CaGe2O3 in Pnma, #62
functional: HSE06+D3
atomic volume: 15.5 Å3/atom

La2BiTe5 in Amm2
functional: r2SCAN+rVV10
atomic volume: 32.8 Å3/atom

Al2FeMn in P4/mmm, #123
functional: r2SCAN meta-GGA
atomic volume: 13.4 Å3/atom

antiperovskite Ca3GeN
functional: r2SCAN meta-GGA
atomic volume: 22.0 Å3/atom
experimental value: volume = 21.53 Å³/atom (diffraction)

HgMgO2 in R-3m, #166
functional: HSE06 hybrid DFT
atomic volume: 11.7 Å3/atom

Cs2PtC2 in P-3m1
functional: r2SCAN meta-GGA
atomic volume: 29.8 Å3/atom
experimental value: volume = 28.71 Å³/atom (diffraction)

PbNi2InO6 in R3
functional: r2SCAN meta-GGA
atomic volume: 11.1 Å3/atom

Ag3MgSc4 in Pmmm, #47
functional: r2SCAN meta-GGA
atomic volume: 20.6 Å3/atom

CdMg2Te3 in I-4m2, #119
functional: r2SCAN+rVV10
atomic volume: 33.8 Å3/atom

Al5CdO8 in F-43m, #216
functional: r2SCAN meta-GGA
atomic volume: 10.1 Å3/atom

Pa2NdO6 in P-3m1, #164
functional: rev-vdW-DF2
atomic volume: 13.7 Å3/atom

α-gallium arsenate
functional: HSE06 hybrid DFT
atomic volume: 14.3 Å3/atom
experimental value: volume = 13.61 Å³/atom (173 K, diffraction)